## laffittite (AgHgAsS3)
r²SCAN results
cell volume per atom: 22.7 Å³ per atom
measured: volume = 21.86 Å³/atom (diffraction)

## NbZr3O8 (space group P-4m2), -2% biaxial strain in the (001) plane
PET-OMAD-S (machine-learned potential) results
cell volume per atom: 10.6 Å³ per atom

## Th2BiN2 (space group I4/mmm), at 2 GPa
PET-OMat-S (machine-learned potential) results
cell volume per atom: 23.0 Å³ per atom
measured: Th2BiN2 (I4/mmm) at ambient pressure: volume = 22.62 Å³/atom (diffraction)

## inverse trirutile Cr2TeO6
PBE results
remark: not the ground state
cell volume per atom: 10.7 Å³ per atom
measured: volume = 10.35 Å³/atom (diffraction)

## Mo2CuNiAl8 (space group P4/mmm)
EAM (force field) results
cell volume per atom: 20.0 Å³ per atom

## NiCuSn (space group P3m1)
WC results
cell volume per atom: 16.2 Å³ per atom

## WO3 (space group Pm-3m), +1% biaxial strain in the (001) plane
rSCAN results
cell volume per atom: 14.0 Å³ per atom
measured: unstrained WO3 (P21/c): volume = 13.22 Å³/atom (diffraction)

## HfTaNb2C4 (space group P-6m2), -0.75% uniaxial strain along [0001]
SevenNet-0 (machine-learned potential) results
cell volume per atom: 13.6 Å³ per atom

## Mg5ZnSe6 (space group R3)
LDA results
cell volume per atom: 24.8 Å³ per atom

## ZrTiSi2 (space group Pmmm)
PBE results
cell volume per atom: 16.4 Å³ per atom

## wurtzite ZnSe (space group P63mc), -1.5% biaxial strain in the (0001) plane
PBEsol results
cell volume per atom: 22.0 Å³ per atom
measured: unstrained ZnSe (P63mc): volume = 22.39 Å³/atom (diffraction)

## ScCu2 (space group I4/mmm), at 5 GPa
PBEsol results
cell volume per atom: 14.0 Å³ per atom

## LaFe2Ge2 (space group I4/mmm)
PBE results
cell volume per atom: 17.5 Å³ per atom

## MgCd2ZnTe4 (space group I-4)
PBE results
cell volume per atom: 34.0 Å³ per atom

## RbAgCl2 (space group P-3m1)
PBE results
cell volume per atom: 28.4 Å³ per atom

## BaSrHfTiO6 (space group F-43m)
PET-OMat-S (machine-learned potential) results
cell volume per atom: 13.6 Å³ per atom

## BaPbFeO3 (space group Imm2), at 2.5 GPa
PET-OMat-S (machine-learned potential) results
cell volume per atom: 16.8 Å³ per atom

## tin dioxide (SnO2) (space group R32)
PBEsol results
cell volume per atom: 25.8 Å³ per atom
measured: SnO2 (P42/mnm): volume = 11.91 Å³/atom (diffraction)

## Sc3GaO6 (space group R3), +3% biaxial strain in the (11-20) plane
r²SCAN results
cell volume per atom: 11.6 Å³ per atom

## HfZrCl8 (space group P-1), -3.6% biaxial strain in the (100) plane
PBE+D3(BJ) results
cell volume per atom: 26.7 Å³ per atom

## B12PbSn (space group P4/mmm), at 6 GPa
PBE results
cell volume per atom: 10.3 Å³ per atom

## SnPbO2 (space group P4mm), -4.5% biaxial strain in the (001) plane
LDA results
cell volume per atom: 17.4 Å³ per atom

## Bi2ZrWO8 (space group C2), +2.4% biaxial strain in the (010) plane
MACE-MPA-0 (machine-learned potential) results
cell volume per atom: 14.3 Å³ per atom

## PbSnCl4 (space group P4/nmm)
rVV10 results
cell volume per atom: 26.8 Å³ per atom

## In4Cl3Br (space group P4/mmm), at 1.5 GPa
PBEsol results
cell volume per atom: 25.5 Å³ per atom

## Gd3Al2Sb3P6 (space group I-43m)
PBE+U results
cell volume per atom: 26.5 Å³ per atom

## PbSi2N4 (space group P21/m)
optB88-vdW results
cell volume per atom: 13.3 Å³ per atom

## NbSiCSn (space group P3m1)
rev-vdW-DF2 results
cell volume per atom: 16.7 Å³ per atom

## Ta2O5 (space group Pbam), +1.2% biaxial strain in the (010) plane
MACE-MPA-0 (machine-learned potential) results
remark: doubtful: it relaxed to a cell whose proportions differ from the given one's by over 8%
cell volume per atom: 17.7 Å³ per atom
measured: unstrained Ta2O5 (Pmmm): volume = 12.73 Å³/atom (diffraction)

## TiPdPt2Si3Ge (space group Pm), -0.75% uniaxial strain along [001]
PBEsol results
cell volume per atom: 15.3 Å³ per atom

## Bi4PO4I (space group C2/m), +0.75% biaxial strain in the (001) plane
PBEsol results
cell volume per atom: 19.4 Å³ per atom

## Al4P2BiSb (space group Pmm2), -1.2% uniaxial strain along [010]
PBE+D3(BJ) results
cell volume per atom: 25.1 Å³ per atom